Calculated properties

compound; space group; theory; mean atomic volume [Å^3/atom]; experiment
Pt2Si3; P-6m2; r²SCAN; 17; -
sphalerite (ZnS); -; r²SCAN; 20; volume 19.78 Å³/atom (diffraction)